Task: estimate the AM05 result for rhenium titanium boride (ReTiB2) [Amm2, orthorhombic].
Answer: cell volume per atom 9.8 Å3/atom

Q: What does r2SCAN meta-GGA give for gold cadmium indium selenide (AuCd2InSe4) [Cm, monoclinic]?
A: The formation energy from the elements is -0.56 eV/atom.

Task: estimate the r2SCAN meta-GGA result for GaAl2P2As [I-4m2].
Answer: cell volume per atom 21.2 Å3/atom

Task: estimate the DFT (PBEsol) result for aluminum gallium telluride (AlGaTe3) [Cc, monoclinic] (+2% equibiaxial strain in (100), other strain components zero).
Answer: elastic strain energy 4.670 meV per atom and mean in-plane stress (negative in compression) 1.106 GPa

Q: What does r2SCAN+SOC give for manganese cobalt silicide (MnCoSi4) [P4/mmm, tetragonal] (in the unit cell of MnOsSi4)?
A: The electronic DOS in a window of about ±0.2 eV centered on the Fermi energy is 0.622 states/eV per atom.

Q: What does r2SCAN meta-GGA give for strontium hafnium sulfide (Sr2Hf3S8) [C2/m, monoclinic] (pressure: 2 GPa)?
A: The lowest zone-centre optic mode frequency (negative when imaginary) is 61.20 cm⁻¹, the average high-frequency dielectric constant is 5.790 and the orientationally averaged refractive index in the long-wavelength limit is 2.406.

Q: What does HSE06 hybrid DFT give for cadmium tin selenide (Cd5Sn3Se8) [R-3m, rhombohedral] (+3% equibiaxial strain in (0001), other strain components zero)?
A: The calculated E_gap is 0.00 eV.

Task: estimate the r2SCAN meta-GGA result for aluminum antimonide (AlSb) (-3.6% equibiaxial strain in (001), other strain components zero).
Answer: mean NN distance 2.614 Å, distance from antimony to the closest atom in its first coordination shell 2.614 Å and distance from antimony to the furthest atom in its first coordination sphere 2.614 Å

Q: What does HSE06 hybrid DFT give for palladium niobium selenide (PdNb2Se6) [C2/m, monoclinic] (remark: doubtful: it includes the strain energy of another functional's geometry)?
A: The formation energy from the elements is -0.83 eV/atom.

Q: What does r2SCAN meta-GGA give for the Fe-Al compound Fe2Al3 [P-3m1, trigonal] (remark: not the ground state; without LO-TO splitting)?
A: The highest-frequency Γ mode without LO–TO splitting is 400 cm⁻¹.

Q: What does HSE06 hybrid DFT give for the Mo-Ni compound MoNi3 [P63/mmc, hexagonal]?
A: The calculated E_gap is 0.00 eV.

Q: What does PET-OMAD-S (machine-learned potential) give for SrTaP2O8 [C2/m, monoclinic] ((001) biaxial strain, ε = -1%)?
A: The lowest zone-centre optic mode frequency (negative when imaginary) is 39.01 cm⁻¹.

Q: What does DFT-LDA give for In4AsP3 [Pm-3m] (-1% uniaxial strain along [110])?
A: The electronic DOS in a window of about ±0.2 eV centered on the Fermi energy is 0.582 states/eV per atom.

Q: What does DFT-LDA give for the Hf-Rh compound Hf3Rh [Fm-3m, cubic]?
A: The calculated E_gap is 0.00 eV.

Q: What does HSE06 hybrid DFT give for CsRbLi2BrCl3 [Cm, monoclinic]?
A: The cell volume per atom is 30.1 Å3/atom.

Task: estimate the PET-OMAD-S (machine-learned potential) result for Cu3PS4 [P-43m, cubic].
Answer: lowest zone-centre optic mode frequency (negative when imaginary) 79.32 cm⁻¹

Task: estimate the optB88-vdW result for barium calcium fluoride (BaCa2F6) [Immm, orthorhombic].
Answer: formation energy from the elements -4.23 eV/atom

Q: What does DFT (PBEsol) give for LaRu2SiAs [I4mm, tetragonal]?
A: The formation energy from the elements is -0.88 eV/atom.

Task: estimate the r2SCAN meta-GGA result for niobium antimonide (Nb3Sb) [Pm-3n, cubic] (pressure: 2 GPa).
Answer: isotropic Poisson ratio (VRH) 0.292, vL (polycrystal) 5.849 km s⁻¹, aggregate shear-wave velocity VS 3.170 km s⁻¹ and Debye temperature from elastic constants 400.5 K
Experiment gives Nb3Sb (Pm-3n) at ambient pressure a Debye temperature of 345 K (by calorimetry).

Q: What does r2SCAN meta-GGA give for MgBi2S6 [C2/m] (remark: doubtful)?
A: The harmonic average of the effective mass of holes over crystal directions is 1.579 m_e.

Q: What does vdW-DF give for titanium tin platinum selenide (Ti2SnPtSe8) [P2/m, monoclinic]?
A: The calculated E_gap is 0.00 eV.

Q: What does r2SCAN+D3(BJ) give for CrB-type VB (+2.4% equibiaxial strain in (100), other strain components zero)?
A: The electronic DOS in a window of about ±0.2 eV centered on the Fermi energy is 0.308 states/eV per atom, the Fermi velocity averaged over the Fermi surface is 4.034 10⁵ m/s, the elastic strain energy is 22.87 meV per atom and the mean in-plane stress (negative in compression) is 16.39 GPa.

Task: estimate the r2SCAN meta-GGA result for the Co-Pd-Ni compound CoPdNi4 [P3m1, trigonal] (uniaxial strain ∥ [11-20]: +2.4%).
Answer: mean transverse normal strain -0.760 %

Task: estimate the r2SCAN meta-GGA result for the V-Cr compound VCr2 [I4/mmm, tetragonal].
Answer: theoretical density 7.264 g/cm3, mean NN distance 2.462 Å, lattice constant a 2.862 Å, c-axis lattice parameter 8.648 Å and mean bond length between the Cr site and its 8 nearest neighbours 2.473 Å